Simulation summary

Ba2PCl (R-3m, rhombohedral) | r2SCAN | enthalpy of formation -1.97 eV per atom
Pb2ZrTiO6 (P4mm), (101) surface | r2SCAN | surface energy 0.99 J/m^2
KGdCuO3 (C2/m) | r²SCAN+U+rVV10 | theoretical energy band gap 1.89 eV
kyanite (Al2SiO5) (P-1), interstitial Zn | the study of a defect (r²SCAN, against HSE06's band edges) | energy of formation of the defect with the Fermi energy at the gap centre, in the growth limit that favours it 3.62 eV | interstitial formation energy at mid-gap (elemental reference) 3.62 eV
YPb2 (P6/mmm, hexagonal) | r2SCAN | volume 29.7 Å^3/atom; vs observed: YPb2 (Cmcm): volume 27.77 Å³/atom (diffraction)
CaDy2Te4 (P2/m) | r²SCAN+rVV10 | enthalpy of formation -1.73 eV per atom
ThAs (Fm-3m), (100) surface | the study of adsorption in HSE06 (starting from r²SCAN's structures) | E_ads(H) from HSE06 0.25 eV | E_ads(N) from HSE06 -0.21 eV | difference in adsorption energies (H minus N) at the HSE06 level 0.459 eV
CaNb2O6 (P2_1/c, monoclinic) | HSE06 with spin-orbit coupling where it matters, at 300 K | density of states effective mass for electrons m_de with the HSE06 hybrid functional 4.45 m_0